In the lab, unstrained AuI (P42/ncm) shows a volume of 32.48 Å³/atom (diffraction). AuI (P42/ncm) (+3% biaxial strain in the (001) plane) was studied in LDA, where its volume per atom equals 30.5 Å3/atom.

MnSiN2 (#33) (-0.5% isotropic strain within the (010) plane) was studied in LAK, where its magnetization M equals 0.00 Bohr magnetons per atom.

Within LDA, alpha-SnCN2H5I3 (#38) (+3% [010] uniaxial strain, lateral dimensions fixed) is found to have a computed minimum direct energy gap of 0.498 eV.

Within SevenNet-0 (machine-learned potential), AlCu2Ru (#216) is found to have a bulk modulus B of 167 GPa.

KNaSbNbO6 (#216) (biaxially strained by +3% in the (110) plane, cell otherwise fixed) was studied in PET-OMAD-S (machine-learned potential), where its E(ε) − E(0) equals 26.14 meV per atom and its mean in-plane stress (negative in compression) equals 10.45 GPa.

LiBGeO4 (#82) was studied in mBJ, where its computed minimum direct energy gap equals 7.331 eV.

Within r2SCAN, a two-dimensional crystal of CaH2O2 (fixed CdH2O2 cell) is found to have a height difference Δz between the highest and lowest atoms of 4.259 Å and an average Ca-site bond length (6 nearest neighbors) of 2.345 Å.

Mo3WS8 (Pmm2) (+1.6% biaxial strain in the (010) plane) was studied in GLLB-SC, where its CBM effective mass equals 0.62 m₀.

CuNi3 (I4/mmm) (at 6 GPa) was studied in PBEsol, where its magnetization M equals 0.38 Bohr magnetons per atom.

Ga4PAsSb2 (#156) was studied in PET-MAD-S 1.6 (machine-learned potential), where its lowest zone-center optical phonon frequency (negative if imaginary) equals 42.95 cm⁻¹.

Within r2SCAN, gamma-TaNO (+0.8% isotropic strain within the (001) plane) is found to have a CBM effective mass of 1.21 m₀.

Measurements on MnPd3 (I4/mmm) find a volume of 14.83 Å³/atom (diffraction). L12 MnPd3 was studied in SevenNet-0 (machine-learned potential), where its volume per atom equals 15.2 Å3/atom.